First-principles data

tetragonal SiO2 (I4/mcm) | PBE+D3 | calculated widest DOS gap near the Fermi level EF: 4.897 eV | calculated energy of the lowest unoccupied state relative to the highest occupied state: 4.897 eV; vs measured: SiO2 (P3121): band gap = 8.6 eV (XPS valence edge plus core-level electron energy loss onset)
orthorhombic VTi5O10 (Amm2) | SevenNet-l3i5 (machine-learned potential) | K0: 149 GPa
(101)-oriented CuAl2-type NiTa2 surface, 9.4 Å thick film | DFT-PBE (remark: doubtful: it includes the strain energy of another functional's geometry) | surface energy per unit area: 2.98 J/m²
(11-20)-oriented rhombohedral ordered InAs0.6Sb0.4 surface (R3m), 6.6 Å thick film | PBE+D3(BJ) | ionization potential (IP): 4.76 eV